DFT results

## HfTe2 (space group P-3m1), sheet, 2 layers
r²SCAN results
E_vac − E_F: 4.8 eV

## PbO (space group Pmn21)
PBE+D3(BJ) results
remark: doubtful
m_e*: 0.27 m_e

## Ra, (110) film, about 11 Å thick, with Mo for the outermost Ra
r²SCAN results
computed E_gap: 0.0 eV

## Li3Bi (space group P63/mmc), (0001) surface, 4.2 Å film
HSE results
electron affinity (EA): 1.9 eV

## orthorhombic magnesium orthostannate (Mg2SnO4) (space group Pbam), (100) face, d_slab = 10.4 Å
GGA-PBE results
ionization potential (IP): 6.5 eV

## CuCr2Se4 (space group I41/amd), Ti substituting for Cr, 1 in 8
DFT-LDA results
unit-cell edge length a: 7.154 Å
lattice parameter c: 10.12 Å
mean dopant–neighbour distance over the 6 closest atoms: 2.515 Å
change in average atomic volume: 0.679 %

## MnP-type rhodium germanide, (100) face, d_slab = 11.3 Å
r²SCAN results
E_vac − E_F: 4.6 eV

## orthorhombic La3 Pb7 (space group Cmmm)
GGA-PBEsol results
E_form: -0.5 eV/atom

## tetragonal ordered PbHf0.25Zr0.25Ti0.5O3 (space group I4mm)
mBJ results
remark: doubtful
m_e*: 1.24 m_e

## Sr4Al3GaGe4 (space group P-6m2)
r²SCAN results
mean atomic volume: 25 Å³ per atom

## Heusler Ni2MnSn (space group Fm-3m), (110) surface, 4.3 Å film
GGA-PBE results
E_vac − E_F: 4.3 eV

## hexagonal Mo1 Se1 Te1 (space group P63mc), two-dimensional (2D) nanosheet, 2L
PET-OMat-S+D3(BJ) (machine-learned potential) results
energy of cleavage: 0.6 J/m^2

## ZrTiO4 (space group Pmn21), (100) surface, 3.9 Å film
SevenNet-0 (machine-learned potential) results
surface energy γ: 0.4 J/m^2

## wurtzite-derived zinc silicon nitride, (100) face, d_slab = 5.2 Å
GLLB-SC results
computed minimum direct band gap: 4.562 eV

## CsCl-type iron monoaluminide, (110) face, d_slab = 6.2 Å
GGA-PBEsol results
average DOS within approximately ±0.2 eV of the Fermi level: 1.232 states/eV per atom
degree of spin polarisation around E_F: -69.19 %
largest single-site spin moment (m_max): 1.706 Bohr magnetons

## Mg7ZnO8 (space group C2/m), neutral O vacancy (site 1 of 4), 32-atom cell, from the pure elements
GGA-PBE results
energy of formation: 6.7 eV

## trigonal B2 N1 P1 (space group P3m1), (11-20) face, d_slab = 7.2 Å
GGA-PBEsol results
surface energy γ: 0.2 J/m^2

## zinc-blende AlP (space group F-43m)
HSE results
computed E_gap: 2.4 eV
expt.: band gap = 2.45 eV (300 K)

## tetragonal gallium phosphate (GaPO4) (space group I-4), (100) face, d_slab = 7.4 Å
PBE0@PBE results
computed minimum direct band gap: 5.875 eV
expt.: bulk GaPO4 (P3121): band gap = 7.1 eV

## trigonal Ga1 Ge2 Sb1 Se5 (space group P3m1)
r²SCAN results
remark: doubtful: the gap is so narrow that the bands may be crossed or inverted
computed E_gap: 0.1 eV

## monoclinic ordered Hf0.25Zr0.5Ti0.25N (space group P2/m)
GGA-PBE results
E_form: -1.8 eV/atom

## tetragonal ordered Zn0.25Cd0.25Hg0.5S (space group P-42m)
MACE-MPA-0 (machine-learned potential) results
bulk elastic modulus: 53 GPa

## orthorhombic Mo1 Si6 W2 (space group C222)
SCAN results
computed occupied-unoccupied gap: 0.121 eV

## ordered GeS0.5Se0.5, Al_Ge center (next to 2 S and 1 Se) in a sheet, 25% Al doping
LAK results
remark: doubtful
ionization potential (IP): 3.6 eV

## tetragonal Cu2 Si2 Th1 (space group P4/nmm), (100) face, d_slab = 4.1 Å
r²SCAN results
surface energy γ: 1.5 J/m^2

## trigonal As6 Ga5 In1 (space group P3m1), In_Ga (q = 0) center (site 3 of 5), supercell size: 36 atoms, reference: pure elements
GGA-PBEsol results
remark: doubtful
energy of formation: 0.3 eV

## trigonal Nb1 Se3 Te1 W1 (space group P3m1)
rev-vdW-DF2 results
average DOS within approximately ±0.4 eV of the Fermi level: 0.448 states/eV per atom

## trigonal As1 Ga3 P1 Sb1 (space group P3m1), (11-20) face, d_slab = 8.2 Å
GGA-PBEsol results
ionization potential (IP): 4.8 eV

## rhombohedral ordered NaTa0.5Nb0.5O3 (space group R3)
GGA-PBE results
mean atomic volume: 12 Å³ per atom

## tetragonal As1 In2 Pt8 (space group P4/mmm), Pb_In center, sublattice concentration 1/8
r²SCAN results
substitution energy: 1.3 eV

## ordered TiSTe0.25Se0.75, two-dimensional (2D) nanosheet
GGA-PBEsol results
unit-cell edge length a: 6.873 Å
geometric thickness (center to center of the outermost atoms): 3.245 Å

## tetragonal Ag1 Mn2 Ni1 (space group P4/mmm), (110) face, d_slab = 6.1 Å
MACE-MPA-0 (machine-learned potential) results
surface energy γ: 1.4 J/m^2